Li4SnC4 (P-3m1) was studied in r2SCAN, where its G equals 39 GPa and its tensile modulus equals 96 GPa.

a (100)-oriented cubic Mg2GeO4 surface (Fd-3m) was studied in r2SCAN, where its surface energy σ equals 1.7 J m⁻².

Within r2SCAN, the (001) surface of Na2Mg2Al(PO4)3 (Iba2) (remark: may be polar) is found to have a surface energy σ of 1.6 J m⁻².

Ga2Ti2O7 (C2/m) was studied in HSE06, where its calculated band-gap energy equals 4.2 eV.

Within r2SCAN+rVV10, the (010) surface of Cs2Rb2Te3S3 (P1) is found to have a surface energy σ of 0.3 J m⁻².

orthorhombic Sr3Ca2Hf4O13 (Cmc2_1) was studied in HSE06, where its ΔEf equals -3.4 eV per atom.

Within r2SCAN, the (010) surface of Hf3CoRh2Bi3 (Imm2) (no spin) is found to have a work function φ of 3.9 eV.

Within Boltzmann equation in r2SCAN+U, monoclinic NiCr2O7 (P2_1/c) (temperature: 300) (remark: without scattering by spins) is found to have an average κ_lat (r2SCAN+U, 300 K) of 1.69 W/m-K, a r2SCAN+U BTE phonon thermal conductivity κph in the direction of poorest heat conduction at room temperature of 1.33 W/m-K and a lattice thermal conductivity anisotropy κ_max/κ_min at room temperature (r2SCAN+U, BTE) of 1.52.

monoclinic W2TeSeS2 (Pm) (temperature: 300) was studied in r2SCAN+rVV10, where its lattice thermal conductivity along the c axis at room temperature (BTE, r2SCAN) equals 4.37 W/m-K.

monoclinic C20H56Br (C2) (wavelength: 633, thickness: 10) was studied in r2SCAN, from the optical spectrum, where its plasma frequency ωp of the free electrons equals 1.72 eV.

Within r2SCAN, tetragonal Ti3N3F2 (I4/mmm) is found to have a total magnetic moment per atom of 0.0 μB/atom.

Within HSE06, rhombohedral ScH3 (R-3c) is found to have a calculated band-gap energy of 2.0 eV.

monoclinic Mn4Ti3Ge2O18 (C2/m) was studied in r2SCAN+U, where its lowest optical phonon frequency ω_opt(Γ) equals 141 cm^-1.

Bi2GaAsTe6 (R-3) was studied in r2SCAN+rVV10, where its K0 equals 24 GPa.

When WSe2 (P63/mmc) is measured, the refractive index is 4.5. When WSe2 (layered, uniaxial, P63/mmc) is measured, the size of the birefringence is 1.34 (at 1550 nm, optically negative, spectroscopic ellipsometry). Within r2SCAN with independent particles and HSE06's gap, at long wavelengths, hexagonal WSe2 (P-6m2) is found to have a zero-frequency birefringence at the independent-particle level of 0.638 and a long-wavelength refractive index (IPA) of 3.32.

Within r2SCAN+rVV10, TlGaO2 (I-42d) (remark: with spin-orbit coupling) is found to have an energy relative to competing phases of 32 meV per atom.

Mg2HgCdS4 (Amm2) (temperature: 300) was studied in Boltzmann equation in PET-MAD, on a structure that the potential relaxed and DFT didn't, where its MLIP-BTE ⟨κ_lat⟩ at room temperature equals 3.93 W/m-K, its phonon thermal conductivity in the direction of highest conductivity at room temperature from Boltzmann transport calculations with an ML potential equals 4.88 W/m-K, its smallest principal value of the MLIP-based BTE lattice thermal conductivity tensor at room temperature equals 2.58 W/m-K, its lattice thermal conductivity anisotropy ratio κ_max/κ_min at room temperature (BTE, machine-learned potential) equals 1.90, its mean phonon thermal conductivity κph at room temperature for isotopically pure material (Boltzmann transport, machine-learned force field) equals 4.02 W/m-K and its average phonon linewidth as a percentage of frequency at room temperature from a BTE calculation with a machine learning potential (MLP) equals 2.40 %.

trigonal YSiAsO6 (P312) was studied in r2SCAN, where its mean atomic volume equals 11 Å3/atom.

A15 Nb3Sb was studied in r2SCAN, where its ⟨ε2^inter⟩ (λ = 800–2500 nm) equals 49.9, its ⟨σ_abs⟩/V over the 700–1350 nm band for a small sphere in H₂O equals 3.6 μm² per μm³ and its ⟨σ_abs⟩/V over the 400–700 nm band for a small sphere in H₂O equals 9.9 μm² per μm³.

Within rev-vdW-DF2, HfSe5 (Pmmn) is found to have a mean atomic volume of 27 Å3/atom.

trigonal BaZn2P2 (P-3m1) (carriers: electrons) was studied in PBEsol, with the gap widened to HSE06's, where its electronic part of the relative permittivity after widening the bandgap to that of HSE06 equals 11.0 and its total (electronic + ionic) dielectric constant with the gap shifted to that of HSE06 equals 22.3.

Within HSE06, Pt3SnO8 (Pm) is found to have a calculated minimum direct band gap of 2.97 eV.

Within r2SCAN+rVV10, KLiNb2Se4 (P-3m1) is found to have a ρ_calc of 5.62 g cm⁻³, an energy relative to competing phases of 11 meV per atom and a cohesive energy of 4.59 eV per atom.

Within r2SCAN, rhombohedral TiTa3C2N2 (R-3m) is found to have a K0 of 326 GPa.

Within PBEsol, orthorhombic RhCuSi (Pnma) is found to have a ΔEf of -0.5 eV per atom.

The (1-10) surface of BiTaO4 (P-1) was studied in r2SCAN, where its surface energy σ equals 0.8 J m⁻².

galena (PbS) (Fm-3m) was studied in HSEsol, where its total magnetic moment per atom equals 0.0 μB/atom.

orthorhombic AgCuB2Se4 (P222_1) (temperature: 900, bands: hse06, doping: 19) was studied in Boltzmann transport with scattering in proportion to the density of states (r2SCAN's bands fitted to HSE06's, with spin-orbit coupling), where its S (ne = 10¹⁹ cm⁻³, T = 900 K, τ⁻¹ ∝ DOS) equals -267 uV/K and its p-type Seebeck coefficient S (10¹⁹ cm⁻³, 900 K, DOS-proportional scattering) equals 356 uV/K.

tetragonal ZrNb13N (P4/mmm) (spin-orbit: if heavy) was studied in anisotropic Eliashberg theory in r2SCAN, where its r2SCAN superconducting critical temperature from the anisotropic Eliashberg equations with any spin–orbit coupling (SOC) correction applied equals 16.5 K.

tetragonal MgAl2GeN4 (I-42m) was studied in a fit to the RPA's screening (on r2SCAN's bands), where its inverse range of the dielectric screening equals 1.39 Å⁻¹.

Within r2SCAN, tetragonal Zr3SiO8 (I-42m) is found to have a low-frequency dielectric constant of 21.

Experiment gives CuGaTe2 (I-42d) a band gap of 1.23 eV (chalcopyrite). chalcopyrite CuGaTe2 was studied in HSE06, where its calculated band-gap energy equals 1.4 eV.